Simulation summary

When Hf2N2O (C2/c, #15) is calculated with r2SCAN meta-GGA, the lattice parameter a is 9.515 Å, the length of lattice vector b is 5.383 Å, the lattice constant c is 5.715 Å, the ρ is 10.77 g/cc, the average distance from each atom to its closest neighbor is 2.077 Å and the cell angle beta (conventional cell) is 122.3 deg.
We ran DFT (PBEsol) on ordered Sn0.2Si0.8C (R3m, #160) ((0001) biaxial strain, ε = +3%) and found that its lattice parameter a is 3.269 Å, its lattice constant c is 38.94 Å, its ρ is 4.026 g/cc, its average distance from each atom to its closest neighbor is 1.913 Å, its shortest Si–neighbor distance in the first coordination shell is 1.860 Å and its longest Si–neighbour distance in the first coordination sphere is 1.981 Å.
We ran DFT (PBE) on KLiAu2S2 (Amm2) (+0.8% biaxial strain in the (001) plane) (remark: doubtful) and found that its lattice parameter a is 6.483 Å.
We ran DFT (PBEsol) on CoB (Pnma) (-2.25% biaxial strain in the (001) plane) and found that its lattice parameter a is 4.964 Å, its length of lattice vector b is 2.981 Å, its lattice constant c is 3.962 Å, its ρ is 7.902 g/cc, its average distance from each atom to its closest neighbor is 1.938 Å and its shortest Co–neighbor distance in the first coordination shell is 2.051 Å. As measured, CoB (Pnma) has a = 5.247, b = 3.045, c = 3.954 Å (Guinier powder XRD, on the paper's own axes). As measured, unstrained CoB (orthorhombic, Pnma) has a density of 7.32 g/cm³.
We ran PBE+D3(BJ) on Zn2PCl (P3m1, #156) ((0001) biaxial strain, ε = +1.5%) and found that its lattice parameter a is 4.010 Å, its lattice constant c is 6.455 Å, its ρ is 3.643 g/cc, its average distance from each atom to its closest neighbor is 2.349 Å, its shortest P–neighbor distance in the first coordination shell is 2.252 Å and its longest P–neighbour distance in the first coordination sphere is 2.322 Å.
When Ta3W4Ag (Pm) is calculated with DFT (PBE), the lattice parameter a is 2.761 Å, the length of lattice vector b is 4.655 Å, the lattice constant c is 10.63 Å, the ρ is 16.92 g/cc, the average distance from each atom to its closest neighbor is 2.746 Å and the cell angle beta (conventional cell) is 94.97 deg.
We ran r2SCAN meta-GGA on the titanium niobium vanadium nitride Ti2NbVN4 (Pmmm, #47) ((001) biaxial strain, ε = -1%) and found that its lattice parameter a is 2.971 Å, its length of lattice vector b is 4.226 Å, its lattice constant c is 6.067 Å, its ρ is 6.443 g/cc, its average distance from each atom to its closest neighbor is 2.085 Å and its shortest N–neighbor distance in the first coordination shell is 2.070 Å.
We ran DFT (PBEsol) on the indium gallium aluminum nitride InGa3Al2N6 (P3m1, #156) ((0001) biaxial strain, ε = -2.25%) and found that its lattice parameter a is 3.138 Å, its lattice constant c is 15.93 Å, its ρ is 5.648 g/cc, its average distance from each atom to its closest neighbor is 1.921 Å, its shortest N–neighbor distance in the first coordination shell is 1.862 Å and its longest N–neighbour distance in the first coordination sphere is 2.159 Å.
When NaYF4 (R-3m) is calculated with DFT (PBE), the lattice parameter a is 3.942 Å, the lattice constant c is 19.15 Å, the ρ is 3.632 g/cc, the average distance from each atom to its closest neighbor is 2.271 Å, the shortest Y–neighbor distance in the first coordination shell is 2.151 Å and the longest Y–neighbour distance in the first coordination sphere is 2.334 Å. As measured, NaYF4 (β, fluorite structure, Fm-3m) has a density of 3.87 g/cm³ (298 K).
When ordered Hf0.2Ti0.8Se2 (P-3m1, #164) (uniaxial strain ε = +0.75% along [1-100]) is calculated with PBE+D3(BJ), the lattice parameter a is 3.552 Å, the lattice constant c is 29.37 Å, the ρ is 6.026 g/cc, the average distance from each atom to its closest neighbor is 2.568 Å, the shortest Se–neighbor distance in the first coordination shell is 2.551 Å and the longest Se–neighbour distance in the first coordination sphere is 2.638 Å.
When alpha-SnS (Pnma) (-1.2% biaxial strain in the (100) plane) is calculated with rVV10, the lattice parameter a is 11.58 Å, the length of lattice vector b is 4.016 Å, the lattice constant c is 4.381 Å, the ρ is 4.916 g/cc, the average distance from each atom to its closest neighbor is 2.686 Å and the shortest Sn–neighbor distance in the first coordination shell is 2.686 Å. In the lab, SnS (orthorhombic layered, Pnma) shows a = 3.98, b = 4.33, c = 11.18 Å (on the paper's own axes). In the lab, unstrained SnS (orthorhombic, Pnma) shows a density of 5.2 g/cm³.
When Na2Si2O5 (P4/mmm) is calculated with DFT (PBE), the lattice parameter a is 3.440 Å, the lattice constant c is 7.570 Å, the ρ is 3.377 g/cc, the average distance from each atom to its closest neighbor is 1.888 Å, the shortest O–neighbor distance in the first coordination shell is 1.698 Å and the longest O–neighbour distance in the first coordination sphere is 1.757 Å. When Na2Si2O5 (monoclinic, P21/c) is measured, the density is 2.6 g/cm³.
We ran DFT (PBEsol) on the indium scandium oxide InScO3 (P6_3/mmc, #194) ((0001) biaxial strain, ε = +1%) and found that its lattice parameter a is 3.459 Å, its lattice constant c is 12.42 Å, its ρ is 5.363 g/cc, its average distance from each atom to its closest neighbor is 2.086 Å, its shortest In–neighbor distance in the first coordination shell is 2.235 Å and its longest In–neighbour distance in the first coordination sphere is 2.235 Å.
We ran PBE+D3(BJ) on Janus SnSSe ((0001) biaxial strain, ε = -1.2%) and found that its lattice parameter a is 3.710 Å, its lattice constant c is 5.978 Å, its ρ is 5.355 g/cc, its average distance from each atom to its closest neighbor is 2.631 Å, its shortest Sn–neighbor distance in the first coordination shell is 2.602 Å and its longest Sn–neighbour distance in the first coordination sphere is 2.688 Å.
We ran DFT (PBE) on cubic SrRuO3 and found that its lattice parameter a is 3.963 Å, its ρ is 6.315 g/cc and its average distance from each atom to its closest neighbor is 2.146 Å. Experiment gives SrRuO3 (orthorhombic perovskite, Pnma) a density of 6518 kg/m³, or 6.518 g/cm³.
When InGa5Se4S2 (Cm, #8) ((100) biaxial strain, ε = +2.4%) is calculated with PBE+D3(BJ), the lattice parameter a is 15.96 Å, the length of lattice vector b is 3.856 Å, the lattice constant c is 12.10 Å, the ρ is 4.698 g/cc, the average distance from each atom to its closest neighbor is 2.437 Å and the shortest In–neighbor distance in the first coordination shell is 2.525 Å.